r2SCAN run on Zn5S2SeTe2 in No. 12 finished: calculated band gap = 0.0 eV
EAM (force field) run on PtNi15 in No. 187 finished: V/N = 11 Å3/atom
rSCAN run on Mn3WO6 in No. 148 (remark: not the ground state) finished: total magnetic moment per atom = 1.5 Bohr magnetons per atom
r2SCAN run on BaPAs in P21/m finished: D_calc = 4.852 g/cm³, mean distance to the closest neighbouring atom = 2.662 Å, cell length a = 4.954 Å, lattice constant b = 3.786 Å, lattice parameter c = 8.919 Å, interaxial angle β in the conventional cell = 95.60 deg
AM05 run on BaSrMnVO6 in No. 216 finished: V/N = 11 Å3/atom
HSEsol run on LuAlH6 in No. 166, at the lattice parameters of NdAlH6 finished: calculated smallest direct gap = 3.615 eV
r2SCAN+D3(BJ) run on Ge2H6Cl5SeTa in No. 36 finished: orientationally averaged effective hole mass (harmonic average) = 5.359 m₀
r2SCAN+rVV10 run on NiTlS in No. 12 (remark: doubtful: the average over energy may be far from the value at the Fermi level itself, and can even change the other way) finished: near-Fermi-level density of states (DOS, window half-width ≈ 0.2 eV) = 0.349 states/eV per atom
PBEsol run on In3GaTe4, atomically thin sheet, uniaxial ε = +1.5% along the shortest lattice translation finished: electron affinity = 4.1 eV
SevenNet-l3i5 (machine-learned potential) run on AgNi in P4/mmm finished: single-crystal elastic constant C44 = 81.89 GPa, Poisson's ratio (Voigt–Reuss–Hill average) = 0.326, longitudinal sound velocity v_l (polycrystalline) = 4.613 km s⁻¹, aggregate shear-wave velocity V_S = 2.342 km s⁻¹, Debye temperature (elastic) = 320.5 K
LDA run on PoCl2 in No. 123, initially P4/mmm finished: V/N = 27 Å3/atom; vs experimental value: PoCl2 (Pmmm): volume 23.77 Å³/atom (diffraction)
r2SCAN+D3(BJ) run on Hf3ZrS2Se6 in No. 156, at the lattice parameters of Hf3TiS2Se6 finished: mean distance to the closest neighbouring atom = 2.613 Å, mean bond length between the Zr site and its 6 nearest neighbours = 2.613 Å
HSE06 run on SrMg2As2O8 in No. 147 finished: ΔH_f = -2.2 eV/atom
PBEsol run on TiTa4W5 in No. 123 finished: near-Fermi-level density of states (DOS, window half-width ≈ 0.2 eV) = 0.887 states/eV per atom
r2SCAN run on Ru2Nb2C3 in No. 12, biaxially strained by +1% in the (010) plane finished: largest C–ligand distance in the first coordination shell = 2.261 Å, strain along the (010) plane normal = -0.773 %
TASK run on CuNiSn in No. 189 finished: near-Fermi-level density of states (DOS, window half-width ≈ 0.2 eV) = 0.421 states/eV per atom
PET-MAD-S 1.6+D3(BJ) (machine-learned potential) run on CsBrF6 in No. 166, uniaxial strain ∥ [0001]: -1.5% finished: V/N = 18 Å3/atom; vs experimental value: unstrained CsBrF6 (R-3): volume 17.48 Å³/atom (diffraction)
TM run on BaCrS2 in No. 129, biaxially strained by -1.5% in the (001) plane finished: total magnetic moment per atom = 1.0 Bohr magnetons per atom
rev-vdW-DF2 run on TaW6Nb in No. 123 finished: near-Fermi-level density of states (DOS, window half-width ≈ 0.2 eV) = 0.387 states/eV per atom
PBEsol run on AuPbSeF in No. 129, at the lattice parameters of AgPbSeF finished: Debye temperature (elastic) = 181.2 K
GW (G0W0 from r2SCAN) run on CdPb4S4Se in No. 160 finished: calculated smallest direct gap = 0.943 eV
TM run on GaS in No. 139 finished: V/N = 18 Å3/atom; vs experimental value: GaS (P63/mmc): volume 21.57 Å³/atom (diffraction)
BLYP+U run on FrCrS2 in No. 166, collinear uudd ordering finished: largest local spin magnetic moment μ_spin = 3.316 μB
r2SCAN run on BaCrFeP2O8 in R3 finished: largest local spin magnetic moment μ_spin = 3.350 μB